First-principles data

Formula  Space group  System  Theory  Remark  Calculated band gap [eV]  experiment
HfNiSi  R-3m  (10-11) surface, 3.5 Å film  HSE12s  -  0.0  -
Ni5Si (010) surface  No. 65  10.2 Å film  PBEsol+DMFT  -  0.0  -
ordered CdSe0.6Te0.4  No. 119  -  DFT-HSE06  -  1.3  CdSe0.6Te0.4 (hexagonal, P63mc): band gap 1.55 eV (film, optical absorption)
B2MoNi  -  (001)-cut slab, about 13 Å thick (on the ordered crystal's own axes), with Pt for the outermost Ni  DFT-HSE06  -  0.0  -
MgZr2 (10-11) surface  No. 12  5.5 Å film  DFT-r2SCAN  -  0.0  -
AuMgSr (010) surface  No. 62  4.5 Å film  DFT-HSE06  -  0.0  -
BrClI2Zr  No. 5  -  HSE06+D3  -  3.2  -
Cu2Hf (10-11) surface  No. 191  6.7 Å film  DFT-HSE06  -  0.0  -
TaW2  No. 11  -  DFT-HSE06  -  0.0  -
PtSeSn (100) surface  No. 29  6.3 Å film  DFT-HSE06  -  0.5  -
AlC2OTi4  No. 38  -  vdW-DF-C09  -  0.0  -
Co2InTa (110) surface  No. 225  8.6 Å film  PBEsol+DMFT  -  0.0  -
Al4CdMnO8  No. 216  -  DFT (LDA)  -  1.6  -
IrLa3O7  No. 63  -  PBEsol+SOC  doubtful  0.0  -
Ni3P (001) surface  No. 63  6.6 Å film  DFT-HSE06  -  0.0  bulk Ni3P (I-4): band gap 0 eV (a metal, no gap)
K3Na3Cd3Sn2PbS12  C2  -  TPSSh  -  2.4  -
Ba2O5Y2 (010) surface  No. 12  6.4 Å film  DFT (LDA)  -  2.5  -
O6PbRuTe  No. 149  -  HLE16  -  0.0  -
AuIn3  -  (100)-cut slab, about 10 Å thick, with Sn for the outermost In  DFT (LDA)  -  0.0  -
Ta6Zn7 (10-11) surface  No. 166  12.8 Å film  HISS  -  0.0  -
Cd3S2Te (100) surface  No. 44  8.5 Å film  EV93  -  2.0  -
Ag4Au (001) surface  No. 139  10.3 Å film  MS-B86bl  -  0.0  -
Ni2SeTe2 (001) surface  No. 2  5.0 Å film  HSEsol  -  0.0  -
Ag14CoNi  No. 65  -  PBEsol+DMFT  -  0.0  -
Ir (0001) surface  No. 194  11.1 Å film  r2SCAN+SOC  -  0.0  bulk Ir (phase not stated): band gap 0 eV (metallic, no gap)
AlNb5Sn2 (101) surface  No. 140  4.6 Å film  DFT-PBEsol  -  0.0  -
CoCuRu  -  (10-10)-cut slab, about 9 Å thick, with Ni for the outermost Cu  DFT-HSE06  -  0.0  -
Au4CaCd2 (100) surface  No. 139  3.5 Å film  DFT-HSE06  -  0.0  -
CaHfLa2O6 (010) surface  No. 14  6.0 Å film  DFT-HSE06  -  4.3  -
CoNi2Sn4 (001) surface  No. 12  5.0 Å film  DFT-r2SCAN  -  0.0  -
GeTi3 (110) surface  No. 63  10.0 Å film  WC  -  0.0  -
CsRbNa2Cu2P2  Pm  -  evGW0@r2SCAN  -  1.3  -